Simulation summary

Task: estimate the rVV10 result for B1 ZnO.
Answer: mean atomic volume 10.3 Å^3/atom
Experiment gives ZnO (P63mc) a volume of 11.90 Å³/atom (298 K, diffraction).

Task: estimate the MS0 result for Ga₄Pt₂ZrHf [Amm2].
Answer: mean atomic volume 16.4 Å^3/atom

Q: What does SCAN give for NiPtFe [I4mm] (+0.8% biaxial strain in the (110) plane)?
A: The theoretical energy band gap is 0.00 eV.

Task: estimate the HSE03 result for EuGe2-type BaSi₂ (at 1 GPa).
Answer: mean atomic volume 24.9 Å^3/atom
Measurements on BaSi2 (P-3m1) at ambient pressure find a volume of 25.20 Å³/atom (diffraction).